DFT results

Calculations on RbAgHfTe$_{2}$S in No. 11 (elements: metals) with DFT-r2SCAN (remark: another defect is cheaper) yield a formation energy of the most stable exchange antisite pair of 1.73 eV.

With DFT-HSE06, we obtain for GaS in R3m a calculated minimum direct band gap of 2.85 eV and a calculated band gap in the presence of spin-orbit coupling of 2.59 eV. As measured, GaS (3-layer polytype, R3m) has a band gap of 2.53 eV (nanostructure, optical). As measured, GaS (P63/mmc) has a smallest direct gap of 2.92 eV (modulated reflectance at room temperature).

With r²SCAN+U+rVV10, we obtain for Na$_{2}$CuCr$_{2}$O$_{8}$ in No. 2 a K$_{0}$ of 40 GPa.

With HSE06+D3, we obtain for Cs6As2Se7 in P-1 a calculated band gap in the presence of spin-orbit coupling of 1.75 eV and a decomposition energy (negative if stable) of 13 meV/atom.

With r²SCAN+U, we obtain for MnGa(PO4)2 in P-1 a max. atomic moment of 3.32 μ_B, a saturation magnetisation μ_0M_s of 0.00 T and an energy gain of the FM state over the most stable alternative spin configuration of -1 meV per magnetic atom.

Calculations on Fe5SiN6 in C2 with DFT-r2SCAN yield a calculated energy gap of 0.00 eV.

Calculations on Ca$_{2}$Cu$_{3}$TaO$_{6}$ in No. 12 (element: O) with r²SCAN, initial state alone yield an average oxygen 1s XPS binding energy (initial-state estimate) of 528.24 eV and a site-to-site spread (max − min) of O 1s binding energies in the initial-state approximation of 0.00 eV.

With r²SCAN+D4, we obtain for BiSe in No. 160 an atomic volume of 29.8 Å3/atom. In experiments on BiSe (Fm-3m), the volume is 26.87 Å³/atom (diffraction).

With DFT-r2SCAN, we obtain for TlAg$_{8}$V$_{7}$F$_{48}$ in No. 11 a formation energy from the elements of -2.42 eV atom⁻¹.

With HSE06 without dispersion (on r²SCAN+rVV10's structures), we obtain for NaOH·H$_{2}$O in No. 61 (scheme: MBD-FI, parts: layers) an exfoliation energy per unit area from dispersion-uncorrected HSE06 of 7.4 meV Å⁻².

With DFT-HSE06, we obtain for Os3As4S2 in P21/c a calculated energy gap of 0.00 eV.

With DFT-HSE06, we obtain for KCu9MgMnSb4S13 in C2 (remark: the magnetic order is undecided) a magnetization M of 0.17 μ_B/atom.